Calculated properties

Cu2NF [P-4m2] (-0.8% biaxial strain in the (001) plane) was studied in PET-MAD-S 1.6 (machine-learned potential), where its volume equals 11.4 Å³/atom.
rhombohedral CNZr2 [R-3m] was studied in PBEsol, where its volume equals 12.3 Å³/atom.
orthorhombic tantalum(V) oxide [Pmmn] (-1% biaxial strain in the (100) plane) was studied in CHGNet 0.3.0+D3(BJ) (machine-learned potential), where its volume equals 13.9 Å³/atom. In experiments on unstrained Ta2O5 (Pmmm), the volume is 12.73 Å³/atom (diffraction).
Within LDA, PbAl2SnO6 [P-3m1] is found to have a volume of 11.6 Å³/atom.
monoclinic ordered In0.75Ga0.25Sb [Cm] was studied in PBE, where its volume equals 34.8 Å³/atom.
Within PET-MAD-S 1.6 (machine-learned potential), 2H-elemental silver is found to have a volume of 17.5 Å³/atom. Experimentally, it has a volume of 17.81 Å³/atom (diffraction).
Within PBE, monoclinic GeO6SiZr [P2] (at 5 GPa) is found to have a volume of 17.6 Å³/atom.
Within LDA, PbBi2Te4 [I-4m2] is found to have a volume of 34.4 Å³/atom.
cubic GaSi [Pm-3m] was studied in LDA, where its volume equals 15.9 Å³/atom.
Ba2Sb [Pnma] was studied in PET-OMAD-S (machine-learned potential), where its volume equals 40.2 Å³/atom.
Within GFN1-xTB (tight binding), rhombohedral ordered Si0.5Sn0.5 [R3m] is found to have a volume of 27.1 Å³/atom.
monoclinic ordered In0.25Ga0.25Sc0.5N [Pm] was studied in LDA, where its volume equals 13.4 Å³/atom.
orthorhombic silver copper sulfide [Cmcm] was studied in LDA (remark: doubtful: it relaxed to a cell whose proportions differ from the given one's by over 8%), where its volume equals 16.3 Å³/atom. Experiment gives it a volume of 18.00 Å³/atom (diffraction).
Within vdW-DF-C09, LiMg2Ag [Fm-3m] is found to have a volume of 18.1 Å³/atom.
tetragonal lanthanum scandium aluminum oxide La2ScAlO6 [I4/m] (+1.6% biaxial strain in the (001) plane) was studied in MACE-MPA-0 (machine-learned potential), where its volume equals 12.5 Å³/atom.
tetragonal sodium magnesium arsenide NaMgAs [P4/nmm] was studied in PBEsol+D3(BJ)-ATM, where its volume equals 21.6 Å³/atom. As measured, it has a volume of 23.26 Å³/atom (diffraction).